First-principles data

Compound, Space group, measured, Theory, Result
tantalum(III) nitride (TaN), "P-6, #174", "TaN (P-6m2): bulk modulus 369 GPa (powder, synchrotron XRD in a diamond anvil cell to 41 GPa)", DFT (r2SCAN), B0 342 GPa
Ta2S5, "C2/m, #12", -, r²SCAN+rVV10, ρ_calc 5.75 g/cm3; ΔE vs. competing phases 22 meV per atom; E_coh per atom 5.63 eV atom⁻¹
IrFe3Ba2As4, "C222, #21", -, DFT-PBEsol, ρ_calc 8.01 g/cm3; ΔE vs. competing phases -8 meV per atom; electronic density of states at the Fermi level N(EF) 0.45 per eV per atom
TaAgSb2Te6, "P63/mcm, #193", -, r²SCAN+rVV10, net spin moment 0.00 μ_B/atom
Ni3Mg12O16, "I4/mmm, #139", -, r²SCAN+U, B0 163 GPa
metaboric acid (HBO2), "Cc, #9", -, r²SCAN+rVV10, net spin moment 0.00 μ_B/atom
HgRb2P(10-11) surface, "R-3m, #166", -, r²SCAN+rVV10, ionisation energy 2.54 eV
Pt2GaB2, R-3, -, DFT (r2SCAN), ΔHf -0.21 eV atom⁻¹
lanthanum pyrosilicate (La2Si2O7), "C2/c, #15", La2Si2O7 (P-1): volume 13.17 Å³/atom (diffraction), hybrid DFT (HSE06), atomic volume 12.9 Å3/atom
NiNb3Si2, "Pmc21, #26", -, DFT (r2SCAN), ρ_calc 7.21 g/cm3; ΔE vs. competing phases 128 meV per atom; E_coh per atom 6.13 eV atom⁻¹; electronic density of states at the Fermi level N(EF) 0.89 per eV per atom
SnHfSrS5, "P21/c, #14", -, DFT (r2SCAN), atomic volume 28.1 Å3/atom
PdCu3O3, "P4122, #91", -, r²SCAN+U+rVV10, ΔHf -0.64 eV atom⁻¹